Simulation summary

rhombohedral HfCaAs₂ (#166), +0.5% (0001) biaxial strain by MACE-MPA-0 (machine-learned potential) → volume 23.0 Å^3/atom
orthorhombic lanthanum orthotantalate (LaTaO₄) (#65) by PBEsol (remark: without LO-TO splitting) → top zone-centre optical mode 786 cm-1 [experiment: LaTaO4 (P21/c): highest zone-centre phonon = 832 cm⁻¹ (polycrystal, 97.5% dense, infrared reflectivity fit)]
O3-NaVS2 (R-3m) by PBE → formation energy per atom -1.04 eV atom⁻¹
tetragonal Cs₂ClBr (#123), -3% (001) biaxial strain by PBEsol (remark: without LO-TO splitting) → top zone-centre optical mode 107 cm-1
hcp Y (P63/mmc) by PBEsol → volume 31.3 Å^3/atom [experiment: volume = 33.79 Å³/atom (diffraction)]
tetragonal Sc₂PBr (#123), pressurized to 8 GPa by PBEsol → calculated E_gap 0.00 eV
trigonal C₅Si₇ (#156), applied [11̄00]–[0001] shear of +1.8% by Tersoff (force field) → strain energy -96.76 meV/atom, shearing stress 2.072 GPa
Bi7Sb (R3m), +2% uniaxial strain along [0001] by PBE → volume 36.9 Å^3/atom
tetragonal MgLi (#123) by LDA (VWN) (remark: doubtful) → mean carrier speed at the Fermi energy 9.022 10⁵ m/s
monoclinic TiNbSi₄ (#12), (001) plane strained biaxially by +1.5%, remaining dimensions unchanged by rSCAN → DOS near EF (about ±0.4 eV) 0.394 states/eV per atom
rhombohedral Ag₂AuIrLu₄ (#166), -3.6% strain along the [0001] axis, no transverse cell relaxation by r²SCAN+rVV10 → DOS near EF (about ±0.2 eV) 0.506 states/eV per atom
CaF2-type cobalt disilicide, +1% axial strain in the [111] direction by PBEsol → unit-cell edge length a 5.321 angstrom, crystallographic density Dx 5.076 g cm⁻³, mean distance to the closest neighbouring atom 2.301 angstrom, shortest Co nearest-neighbour distance 2.301 angstrom, longest Co–neighbour distance in the first coordination sphere 2.313 angstrom, average strain perpendicular to the loading direction -0.273 % [experiment: unstrained CoSi2 (CaF2 type, Fm-3m): a = 5.37 Å; unstrained CoSi2 (Fm-3m): density = 4.9 g/cm³ (300 K)]
trogtalite (cobalt diselenide) by LDA (remark: doubtful: it includes the strain energy of another functional's geometry) → formation energy per atom -0.42 eV atom⁻¹ [experiment: formation enthalpy = -92.5 kJ/mol, or -0.32 eV/atom (298.15 K, from cell measurements at 343 to 431 K, electrochemical cell)]
orthorhombic TaNb₂VO₈ (#35), -1.5% (001) biaxial strain by PBEsol → volume 11.2 Å^3/atom
Cs2O (R-3m), -2% biaxial strain in the (0001) plane by LDA → volume 29.0 Å^3/atom [experiment: unstrained Cs2O (R-3m): volume = 33.10 Å³/atom (diffraction)]
Hg2PI (P3m1) by r2SCAN → DOS near EF (about ±0.2 eV) 0.038 states/eV per atom
Mo2SSe3, sheet by SevenNet-0 (machine-learned potential) (remark: without LO-TO splitting) → top zone-centre optical mode 385 cm-1
trigonal Mo₂WZr₃N₆ (#156) by LAK (remark: doubtful: it includes the strain energy of another functional's geometry) → formation energy per atom -0.77 eV atom⁻¹
orthorhombic Co₃Ag (#47) by PBEsol → bulk elastic modulus 180 GPa
orthorhombic HgSrPBr (#25), +2% strain along the [010] axis, no transverse cell relaxation by PBE+D3(BJ) (remark: doubtful) → static dielectric constant ε0 13.1
monoclinic Mo₃WO₁₂ (#6) by rVV10 → calculated E_gap 1.44 eV
Rb2WO4 (Fd-3m) by HSE06@PBE → calculated Eg^dir 6.114 eV
rhombohedral CrTiC₂ (#166), +2% axial strain in the [112̄0] direction by MACE-MPA-0 (machine-learned potential) → strain energy 3.891 meV/atom, tension-positive uniaxial stress 6.963 GPa
SrCaPt3O8 (R3m), -1.6% uniaxial strain along [11-20] by PET-OMAD-S (machine-learned potential) → volume 13.5 Å^3/atom
CaZrPd4P4 (C2/m) by PW91 → DOS near EF (about ±0.2 eV) 0.343 states/eV per atom
tetragonal Cu₅Cl₄Br (#139) by r2SCAN → formation energy per atom -0.38 eV atom⁻¹
Fe2PF (R-3m) by PBEsol (remark: doubtful: the cell's symmetry or starting geometry may have kept it from a lower structure) → crystallographic density Dx 5.621 g cm⁻³, mean distance to the closest neighbouring atom 2.224 angstrom, unit-cell edge length a 3.320 angstrom, c-axis lattice parameter 15.01 angstrom, ⟨d⟩ from the Fe site to its 6 NNs 2.301 angstrom
trigonal SnSi₇C₈ (#156) by MACE-MPA-0 (machine-learned potential) → lowest optical phonon frequency at Γ (imaginary shown as negative) 73.50 cm-1
trigonal TaTiN₂ (#156) by SevenNet-l3i5 (machine-learned potential) → formation energy per atom -1.14 eV atom⁻¹
L21 MnCo₂Ti by PBEsol → formation energy per atom -0.26 eV atom⁻¹
Ga4Te3S (Cmmm) by HSE06@PBE (remark: doubtful: the step to a band edge, which was taken from another method's bands, may not hold here) → calculated E_gap 0.55 eV
Ta2WSi6 (C222) by LDA → DOS near EF (about ±0.2 eV) 0.294 states/eV per atom